Simulation summary

When orthorhombic CoWCl5 (C2221) is calculated with r²SCAN+U+rVV10, the calculated energy band gap is 2.61 eV.

When orthorhombic CsTaSe3 (Cmc21) is calculated with r²SCAN+rVV10, the formation energy per atom is -1.18 eV atom⁻¹.

When orthorhombic RbPrO2 (Cmcm) is calculated with r2SCAN, the theoretical density is 5.33 g/cm^3.

We ran r²SCANh on SrNbO2N (I212121) and found that its volume is 13.0 Å³ per atom.

When rhombohedral LiFe5O8 (R-3m) is calculated with r²SCAN+U, the calculated E_g (direct) is 2.20 eV.

When rhombohedral NaMgAs (R-3m) is calculated with rev-vdW-DF2, the volume is 23.4 Å³ per atom. In experiments on NaMgAs (P4/nmm), the volume is 23.26 Å³/atom (diffraction).

When monoclinic MnCrO(PO4) (C2/c) is calculated with r²SCAN+U, the calculated energy band gap is 1.26 eV.

We ran r2SCAN on rhombohedral BaSr3MgSe5 (R3m) and found that its total magnetic moment per atom is 0.00 μB per atom.

We ran r²SCAN+U on monoclinic BaZnO2 (C2/c) (no spin) and found that its theoretical density is 5.88 g/cm^3.

We ran r²SCAN+U on Ca7Fe2O10 (R-3m) and found that its calculated E_g (direct) is 2.05 eV.

We ran r2SCAN on rhombohedral PbMn3O6 (R3) and found that its maximum atomic magnetic moment μ_max is 3.95 μB, its saturation magnetic polarisation J_s is 0.51 T and its energy advantage of parallel spin alignment over the best alternative arrangement is -52 meV per magnetic atom.

When hexagonal TaIr3 (P63/mmc) is calculated with PBE, the theoretical density is 20.83 g/cm^3, the formation energy ΔE_cp relative to the most competing phases is 12 meV per atom, the E_coh is 8.21 eV atom⁻¹ and the D(E_F) is 0.36 per eV per atom. Measurements on TaIr3 (Pm-3m) find a density of 20.6 g/cm³ (approximate).

We ran PBE on cubic WNi3C (Pm-3m) and found that its total magnetic moment per atom is 0.31 μB per atom.

When monoclinic Cs2Pt3Te2O12 (C2/m) is calculated with r2SCAN, the volume is 20.4 Å³ per atom.

We ran r2SCAN on orthorhombic Cu2ZnTiS4 (Pma2) and found that its total magnetic moment per atom is 0.00 μB per atom.

When rhombohedral ScAlO3 (R3c) is calculated with DD-r²SCANH, the DD-r²SCANH direct–fundamental gap difference E_g,dir − E_g is 0.16 eV.

When cubic MnMo2O4 (Fd-3m) is calculated with r²SCAN+U+rVV10, the volume is 12.4 Å³ per atom.

When Y2Bi (I4/mmm) is calculated with r2SCAN, the total magnetic moment per atom is 0.42 μB per atom.

When α-MgCl2 (R-3m) is calculated with vdW-DF-cx, the volume is 22.8 Å³ per atom. In the lab, MgCl2 (R-3m) shows a volume of 21.88 Å³/atom (diffraction).

When monoclinic CsNbMo2Te3 (P21/m) is calculated with r²SCAN+rVV10, the formation energy per atom is -0.63 eV atom⁻¹.

We ran r2SCAN on monoclinic Rh5B2 (C2/m) and found that its volume is 11.7 Å³ per atom.

We ran r2SCAN on monoclinic MnV2S4 (C2/m) and found that its theoretical density is 3.90 g/cm^3, its formation energy ΔE_cp relative to the most competing phases is 0 meV per atom and its E_coh is 4.69 eV atom⁻¹.

We ran PBEsol, quasi-harmonic to first order on cubic CuBe (Pm-3m) and found that its average linear thermal expansion coefficient at 300 K (PBEsol) is 13.7 10⁻⁶/K, its average α_L (PBEsol, 300–1000 K) is 15.6 10⁻⁶/K, its average Grüneisen parameter at 300 K (PBEsol) is 1.72 and its α_V B_T (300 K, PBEsol) is 6.22 MPa/K.

When monoclinic ZrO2 (C2/m) is calculated with PBE, the theoretical density is 4.52 g/cm^3, the formation energy ΔE_cp relative to the most competing phases is 44 meV per atom and the E_coh is 7.52 eV atom⁻¹. Measurements on ZrO2 (phase not stated) find a density of 6.1 g/cm³ (structural zirconia ceramic) and a cohesive energy of 7.573 eV per atom (heats of formation).

When orthorhombic Ba6Cr5SiO16 (Pmn21) is calculated with r²SCAN+U, the calculated E_g (direct) is 1.55 eV.

We ran PBEsol+DMFT at 600 K, paramagnetic on tetragonal Ac2MnO4 (I4/mmm) (double counting: following, kelvin: 600) and found that its paramagnetic DFT+DMFT gap is 1.9 eV, its largest screened local moment along one axis from paramagnetic DMFT is 4.8 μB and its largest instantaneous local magnetic moment along one axis from DMFT is 4.80 μB.

We ran r²SCAN+U on orthorhombic CrWO4 (Cmmm) and found that its total magnetic moment per atom is 0.00 μB per atom.

When Zr2SiN3Cl3 (P31m) is calculated with r²SCAN+rVV10, the volume is 16.9 Å³ per atom.

When tetragonal Pb2IBrF2 (P4mm) is calculated with HSE06, the calculated energy band gap is 3.00 eV.

When LaAgCdSb2 (P3m1) is calculated with r²SCAN+rVV10, the total magnetic moment per atom is 0.00 μB per atom.

We ran r2SCAN on orthorhombic Sc2Si2B (Cmcm) and found that its total magnetic moment per atom is 0.00 μB per atom.

We ran r2SCAN on tetragonal Mn2TlAs2 (I4/mmm) and found that its volume is 22.3 Å³ per atom.